DFT results

Q: What does PBE+D3 give for berndtite (tin disulfide) (space group P-3m1, trigonal) (under biaxial strain of -1.5% in the (0001) plane)?
A: The cell volume per atom is 22.9 Å^3/atom.

Task: estimate the PBEsol result for bcc sodium.
Answer: elastic tensor component C44 6.37 GPa, isotropically averaged Drude plasma energy 6.030 eV, orientation-averaged ρλ product 13.98 10⁻¹⁶ Ω m² and Voigt-Reuss-Hill Poisson ratio ν_VRH 0.340
Experimentally, it has a C44 of 4.31 GPa (single crystal, 300 K), a plasma energy of 5.71 eV (bcc, optical) and a Poisson's ratio of 0.32 (bcc, polycrystal, derived from measured elastic moduli).

Task: estimate the LDA result for SnSi5 (tin silicide) (space group I-4m2, tetragonal).
Answer: elastic tensor component C33 141.0 GPa, elastic tensor component C44 66.49 GPa, Voigt-Reuss-Hill Poisson ratio ν_VRH 0.232, estimated Vickers hardness (empirical correlation) 8.406 GPa, polycrystalline longitudinal elastic wave velocity vl 6.912 km s⁻¹ and polycrystalline shear wave velocity 4.085 km s⁻¹

Q: What does PET-OMAD-S (machine-learned potential) give for rock-salt NaCl (space group Fm-3m)?
A: The modulus of rigidity (Hill average) is 15.34 GPa, the Hill Young's modulus EH is 38.25 GPa, the elastic tensor component C11 is 53.77 GPa, the elastic tensor component C12 is 10.94 GPa, the elastic tensor component C44 is 12.23 GPa and the highest phonon frequency at q = 0 for the cell used in the calculation is 181.1 cm⁻¹.
Measurements on it find a shear modulus of 14.76 GPa (rock salt, 300 K, Hill average from single-crystal constants, ultrasonic pulse), a Young's modulus of 40.1 GPa, a C11 of 49.4 GPa (295 K), a C12 of 12.7 GPa (single crystal, 298 K, adiabatic) and a C44 of 12.65 GPa (NaCl structure, single crystal, 298 K, adiabatic, ultrasonic).